Computed values

Q: What does HSE06 give for gamma′-Pt3Al (-1.5% uniaxial strain along [111])?
A: The frequency of the lowest Γ-point optical mode (negative values denote imaginary frequencies) is 102.7 1/cm.

Q: What does PET-OMat-S (machine-learned potential) give for iridarsenite (IrAs2) in P21/c?
A: The mean atomic volume is 18 Å3/atom.
As measured, it has a volume of 17.34 Å³/atom (diffraction).

Q: What does HSE12s give for LiAg2AlF6 in Fm-3m?
A: The calculated electronic band gap is 4.9 eV.

Task: estimate the PBEsol result for SrLa2HfO6 in R-3.
Answer: heat of formation -3.4 eV per atom

Task: estimate the MACE-MPA-0 (machine-learned potential) result for Cs2KCo3Se6 in C2/m (+2.4% biaxial strain in the (100) plane).
Answer: frequency of the lowest Γ-point optical mode (negative values denote imaginary frequencies) 34.46 1/cm

Task: estimate the r²SCAN result for GaAlB2As4 in Amm2.
Answer: effective mass of electrons 0.23 m0

Q: What does PBEsol give for Pb3Mg2S3Se2 in R3m (remark: doubtful)?
A: The average ε_∞ is 11.41, the average lattice thermal conductivity at 300 K is 1.305 W/(m·K), the κ_ph(300 K) perpendicular to the c axis is 1.304 W/(m·K), the κ_L,c(300 K) is 1.307 W/(m·K), the mean κ_lat of the monoisotopic crystal at T = 300 K is 1.308 W/(m·K) and the static refractive index n(0) averaged over directions is 3.378.

Task: estimate the rev-vdW-DF2 result for niobium diarsenide (NbAs2) in C2/m (+3% biaxial strain in the (100) plane).
Answer: calculated electronic band gap 0.0 eV
As measured, unstrained NbAs2 (C2/m) has a band gap of 0 eV (a metal, no gap).